Q: What does PBEsol give for Ga₂NSb [Cm]?
A: The volumetric mass density is 6.156 g/cm^3, the ⟨d_NN⟩ is 2.144 Å, the lattice parameter along the a axis is 19.75 Å, the b-axis length is 3.640 Å, the unit-cell edge length c is 6.197 Å and the ∠(a, c) of the conventional cell is 90.59 deg.

Task: estimate the PBEsol result for Na2Cd2CTe [Pmm2].
Answer: volumetric mass density 4.661 g/cm^3, ⟨d_NN⟩ 2.534 Å, lattice parameter along the a axis 4.173 Å, b-axis length 4.665 Å, unit-cell edge length c 7.511 Å and average first-shell bond length around the Cd site 2.138 Å

Q: What does PBE give for cubic perovskite SrNbO₃?
A: The volumetric mass density is 5.660 g/cm^3, the ⟨d_NN⟩ is 2.200 Å, the lattice parameter along the a axis is 4.063 Å and the average distance from the Nb site to its 6 nearest neighbors is 2.031 Å.
Measurements on it find a = 4.02 Å (cubic perovskite).

Q: What does LDA give for Sn2SSe [P4/mmm]?
A: The volumetric mass density is 5.912 g/cm^3, the ⟨d_NN⟩ is 2.903 Å, the lattice parameter along the a axis is 4.105 Å, the unit-cell edge length c is 5.807 Å and the average distance from the Sn site to its 6 nearest neighbors is 2.903 Å.

Q: What does PBEsol give for the thulium phosphide TmP [Fm3̄m] (remark: not the ground state)?
A: The volumetric mass density is 7.836 g/cm^3, the ⟨d_NN⟩ is 2.767 Å, the lattice parameter along the a axis is 5.534 Å and the average distance from the P site to its 6 nearest neighbors is 2.767 Å.
In experiments on it, the density is 7.669 g/cm³ (X-ray) and a = 5.573 Å (NaCl type).

Q: What does PBEsol give for hexagonal TaSi₂?
A: The volumetric mass density is 9.135 g/cm^3, the ⟨d_NN⟩ is 2.569 Å, the lattice parameter along the a axis is 4.770 Å, the unit-cell edge length c is 6.562 Å and the average distance from the Ta site to its 10 nearest neighbors is 2.693 Å.
In the lab, it shows a density of 9.1 g/cm³ (ceramic, 298 K) and a = 4.782, c = 6.569 Å (CrSi2 type, hexagonal).

Q: What does PBEsol give for Cs₂FBr [P4/mmm]?
A: The volumetric mass density is 3.888 g/cm^3, the ⟨d_NN⟩ is 3.389 Å, the lattice parameter along the a axis is 4.792 Å, the unit-cell edge length c is 6.784 Å and the average distance from the Cs site to its 6 nearest neighbors is 3.390 Å.

Q: What does PBEsol give for W₃RuCN₃ [P3m1]?
A: The volumetric mass density is 14.53 g/cm^3, the ⟨d_NN⟩ is 2.103 Å, the lattice parameter along the a axis is 2.852 Å, the unit-cell edge length c is 11.46 Å and the average distance from the W site to its 6 nearest neighbors is 2.170 Å.

Task: estimate the PBE result for C15 LaIr₂ (+1.2% uniaxial strain along [110]).
Answer: volumetric mass density 14.95 g/cm^3, ⟨d_NN⟩ 2.884 Å, shortest Ir nearest-neighbour distance 2.731 Å, maximum first-shell bond length around iridium 2.768 Å and average lateral strain -0.377 %

Task: estimate the PBE result for GaAlNSb [P3m1].
Answer: volumetric mass density 5.312 g/cm^3, ⟨d_NN⟩ 2.276 Å, lattice parameter along the a axis 3.165 Å, unit-cell edge length c 16.76 Å and average distance from the N site to its 4 nearest neighbors 1.935 Å

Q: What does rev-vdW-DF2 give for Sn₄SSe₂Te [Pm]?
A: The volumetric mass density is 5.851 g/cm^3, the ⟨d_NN⟩ is 2.765 Å, the lattice parameter along the a axis is 4.582 Å, the b-axis length is 4.215 Å, the unit-cell edge length c is 11.65 Å and the ∠(a, c) of the conventional cell is 90.01 deg.

Task: estimate the PBE result for Rb2YAuCl6 [Fm-3m].
Answer: volumetric mass density 3.572 g/cm^3, ⟨d_NN⟩ 2.878 Å, lattice parameter along the a axis 10.76 Å and average distance from the Rb site to its 12 nearest neighbors 3.804 Å

Q: What does PBEsol give for the hafnium titanium oxide Hf₃TiO₈ [P4̄3m]?
A: The volumetric mass density is 9.370 g/cm^3, the ⟨d_NN⟩ is 1.988 Å, the lattice parameter along the a axis is 5.014 Å and the average distance from the Ti site to its 4 nearest neighbors is 1.861 Å.

Q: What does PBE+D3(BJ) give for YTaSe₂Te₂ [P6̄m2]?
A: The volumetric mass density is 7.216 g/cm^3, the ⟨d_NN⟩ is 2.811 Å, the lattice parameter along the a axis is 3.837 Å, the unit-cell edge length c is 12.33 Å and the average distance from the Ta site to its 6 nearest neighbors is 2.830 Å.

Q: What does LDA give for Ca2Cu3O4Cl2 [I4/mmm]?
A: The volumetric mass density is 4.152 g/cm^3, the ⟨d_NN⟩ is 2.161 Å, the lattice parameter along the a axis is 5.283 Å, the unit-cell edge length c is 11.63 Å and the average distance from the Ca site to its 4 nearest neighbors is 2.406 Å.

Q: What does rVV10 give for Pb3ZnO4 [P4/mmm]?
A: The volumetric mass density is 8.882 g/cm^3, the ⟨d_NN⟩ is 2.221 Å, the lattice parameter along the a axis is 3.591 Å, the unit-cell edge length c is 10.89 Å and the average distance from the Zn site to its 2 nearest neighbors is 1.930 Å.

Task: estimate the rev-vdW-DF2 result for HfZr2VS8 [P3m1].
Answer: volumetric mass density 4.411 g/cm^3, ⟨d_NN⟩ 2.515 Å, lattice parameter along the a axis 3.562 Å, unit-cell edge length c 22.90 Å and average distance from the V site to its 6 nearest neighbors 2.433 Å

Task: estimate the PBEsol result for Sr2ZrRuO6 [C2/m].
Answer: volumetric mass density 6.017 g/cm^3, ⟨d_NN⟩ 2.095 Å, lattice parameter along the a axis 9.769 Å, b-axis length 5.643 Å, unit-cell edge length c 5.693 Å and ∠(a, c) of the conventional cell 125.4 deg

Q: What does PBE give for RhGe [Pm-3m]?
A: The volumetric mass density is 9.988 g/cm^3, the ⟨d_NN⟩ is 2.666 Å, the lattice parameter along the a axis is 3.079 Å and the average distance from the Rh site to its 8 nearest neighbors is 2.666 Å.
As measured, RhGe (Pnma) has a density of 9.8 g/cm³.

Q: What does PBE give for intermetallic Mg₂Zn [P6̄2m]?
A: The volumetric mass density is 3.215 g/cm^3, the ⟨d_NN⟩ is 2.961 Å, the lattice parameter along the a axis is 5.345 Å, the unit-cell edge length c is 4.760 Å and the shortest interatomic distance involving Zn is 2.947 Å.

Q: What does PBE give for intermetallic AuCd [P6₃/mmc] (remark: doubtful)?
A: The volumetric mass density is 11.11 g/cm^3.
In the lab, AuCd (trigonal, P31m) shows a density of 14.02 g/cm³ (298 K, X-ray density, X-ray diffraction).

Q: What does PBEsol give for intermetallic Re₃V₃Pt₂ [P6̄m2]?
A: The volumetric mass density is 16.23 g/cm^3, the ⟨d_NN⟩ is 2.637 Å, the lattice parameter along the a axis is 5.502 Å, the unit-cell edge length c is 4.300 Å and the average distance from the V site to its 12 nearest neighbors is 2.703 Å.

Q: What does PBE give for the calcium aluminum hafnium oxide CaAl₂HfO₆ [R32]?
A: The volumetric mass density is 6.036 g/cm^3, the ⟨d_NN⟩ is 1.953 Å, the lattice parameter along the a axis is 5.262 Å, the unit-cell edge length c is 12.69 Å and the average distance from the Ca site to its 3 nearest neighbors is 2.247 Å.

Task: estimate the PBEsol result for Co₂Ti₂SiGe [P6̄m2].
Answer: volumetric mass density 6.610 g/cm^3, ⟨d_NN⟩ 2.458 Å, lattice parameter along the a axis 4.280 Å, unit-cell edge length c 4.978 Å and average distance from the Ti site to its 11 nearest neighbors 2.636 Å